Computed values

YPd4Ga6 (P-6m2) / r2SCAN meta-GGA / volume 16.8 Å³ per atom
khoharite (Mg3Fe2Si3O12) / r2SCAN+U / volume 9.9 Å³ per atom [experiment: volume 9.98 Å³/atom (diffraction)]
hexagonal C1 Hf2 Te1 (P6_3/mmc) / r2SCAN meta-GGA / volume 17.6 Å³ per atom
Sr2CuTiSe5 (Cmc21) / r2SCAN meta-GGA / volume 24.4 Å³ per atom
orthorhombic Nb3 Ru1 V2 (Cmmm) / r2SCAN meta-GGA / volume 15.7 Å³ per atom
HgIn (R-3m) / r2SCAN meta-GGA / volume 25.8 Å³ per atom [experiment: volume 24.25 Å³/atom (diffraction)]
trigonal Cl6 Li1 Pb1 Pu1 (P-31c) / r2SCAN+rVV10 / volume 27.2 Å³ per atom
cubic Mo1 V4 W1 (F-43m) / r2SCAN meta-GGA / volume 14.1 Å³ per atom